Computed values

| Compound | Space group | Case | Functional | Remark | Result | observed |
|---|---|---|---|---|---|---|
| rhombohedral C₂SiTi | R3m | +2% biaxial strain in the (0001) plane, other dimensions held | DFT-PBEsol | - | direction-averaged in-plane stress σip (positive for tension) 8.466 GPa | - |
| hexagonal AsRbSn | P6₃mc | - | DFT-PBEsol | - | Debye characteristic temperature from elastic data 193.7 K | - |
| AlB2-type lutetium diboride | - | - | DFT (LDA) | without LO-TO splitting | top zone-centre optical mode 722 cm^-1 | - |
| B2 MgY | Pm-3m | - | SevenNet-l3i5 (machine-learned potential) | - | mean atomic volume 28 Å^3/atom | volume = 27.65 Å³/atom (diffraction) |
| tetragonal AlGaIn₂Sb₄ | P4̄2m | - | DFT (LDA) | - | mean atomic volume 31 Å^3/atom | - |
| cubic AgNSc₃ | Pm3̄m | - | PET-MAD-S 1.6 (machine-learned potential) | - | enthalpy of formation -1.1 eV atom⁻¹ | - |
| cubic CaPb₃S₄ | Pm3̄m | - | rev-vdW-DF2 | - | mean atomic volume 27 Å^3/atom | - |
| trigonal AuGaPdSn | P3m1 | - | DFT-PBEsol | - | elastic tensor component C13 109.3 GPa; elastic tensor component C33 134.5 GPa; elastic tensor component C44 52.87 GPa; ħω_p (directional average) 7.188 eV; ab-plane unscreened plasma frequency 7.580 eV; ħω_p,c 6.332 eV | - |
| cubic boron phosphide | - | +1.5% uniaxial strain along [111] | PBEsol on HSE06 bands + SOC | - | directionally averaged electron mobility at 300 K 1145 cm²/Vs; electron mobility along the stress direction at 300 K 1309 cm²/Vs; average electron mobility perpendicular to the stress at 300 K 1063 cm²/Vs; hole mobility at 300 K averaged over x, y and z 1573 cm²/Vs; hole mobility along the stress direction at 300 K 738.1 cm²/Vs; average μh normal to the stress axis at 300 K 1990 cm²/Vs | unstrained BP (sphalerite, F-43m): hole mobility = 70 cm²/(V s) (300 K, low-temperature form); unstrained BP (zincblende, F-43m): electron mobility = 120 cm²/(V s) (300 K, drift mobility) |
| rhombohedral germanium telluride | - | -0.8% biaxial strain in the (0001) plane | DFT-PBE | - | calculated band gap 0.4 eV | unstrained GeTe (R3m): optical gap = 0.5 eV |
| TiWN2 | P-6m2 | - | DFT-PBEsol | - | electronic density of states near the Fermi level (within about 0.2 eV) 0.222 states/eV per atom; average band velocity magnitude at EF 2.398 10⁵ m/s; ħω_p (directional average) 1.945 eV; ab-plane unscreened plasma frequency 2.210 eV; directionally averaged resistivity–mean free path product 34.90 10⁻¹⁶ Ω m²; ρλ figure of merit for basal-plane transport 27.65 10⁻¹⁶ Ω m² | - |
| B1 magnesium selenide | - | +3.6% shear strain between [110] and [001] | PBE0@PBE | - | calculated band gap 3.2 eV | unstrained MgSe (zinc blende, F-43m): band gap = 4.05 eV (300 K) |